{"formula": "alpha-N", "sg": "Pa-3", "xc": "HSE06+D3", "remark": "doubtful: the pseudopotential, basis or grid may have caused an error", "volume [Å^3/atom]": 21.3}
{"formula": "trigonal Ba3As2S8", "sg": "P-3m1", "case": "+1.5% (0001) biaxial strain, out-of-plane dimension fixed", "xc": "r2SCAN meta-GGA", "computed VBM–CBM gap [eV]": 1.65}
{"formula": "hexagonal Mg3La3RuPd2", "sg": "P-62m", "xc": "DFT (PBEsol)", "formation energy per atom [eV per atom]": -0.45}
{"formula": "tetragonal InGa2", "sg": "I4/mmm", "xc": "HSE06 hybrid DFT", "near-Fermi-level density of states (DOS, window half-width ≈ 0.2 eV) [states/eV per atom]": 0.370, "⟨v_F⟩ [10⁵ m/s]": 14.85}
{"formula": "rhombohedral Pb4Sn3Se2Te5", "sg": "R3m", "case": "-2.25% (0001) biaxial strain, out-of-plane dimension fixed", "xc": "r2SCAN meta-GGA", "mean nearest-neighbour distance [Å]": 3.103, "shortest bond length from Sn to its first coordination sphere [Å]": 2.984, "distance from tin to the furthest atom in its first coordination sphere [Å]": 3.154}
{"formula": "orthorhombic strontium stannate (SrSnO3)", "sg": "Imma", "case": "pressure: 5 GPa", "xc": "LC-ωPBE", "computed VBM–CBM gap [eV]": 9.44, "expt.": "SrSnO3 (Pnma) at ambient pressure: band gap 4.16 eV"}
{"formula": "tetragonal FePtAl2", "sg": "P4/mmm", "xc": "SevenNet-0 (machine-learned potential)", "Voigt–Reuss–Hill shear modulus [GPa]": 51.47, "VRH Young's modulus [GPa]": 141.5, "stiffness matrix element C11 [GPa]": 216.3, "stiffness matrix element C12 [GPa]": 167.3, "stiffness matrix element C13 [GPa]": 174.5, "stiffness matrix element C33 [GPa]": 230.1}
{"formula": "trigonal ordered SnS1.25Se0.5Te0.25", "sg": "P3m1", "case": "uniaxial strain ε = -1.5% along [11-20]", "xc": "rev-vdW-DF2", "computed VBM–CBM gap [eV]": 0.00}
{"formula": "La4Ir3Zn", "sg": "Pmm2", "xc": "vdW-DF-cx", "remark": "doubtful: it includes the strain energy of another functional's geometry", "formation energy per atom [eV per atom]": -0.54}
{"formula": "trigonal ordered AgCl0.5I0.5", "sg": "P3m1", "case": "uniaxial strain ε = +1.5% along [11-20]", "xc": "GFN1-xTB (tight binding)", "computed VBM–CBM gap [eV]": 2.29}
{"formula": "rhombohedral cadmium indium sulfide (CdIn2S4)", "sg": "R-3m", "xc": "SCAN0", "computed VBM–CBM gap [eV]": 2.43, "expt.": "CdIn2S4 (Fd-3m): band gap 2.35 eV (single crystal, room-temperature optical absorption)"}
{"formula": "tetragonal AgCuAlInSe4", "sg": "I-4", "xc": "DFT (PBEsol)", "remark": "without LO-TO splitting", "highest-frequency Γ mode without LO–TO splitting [cm^-1]": 356}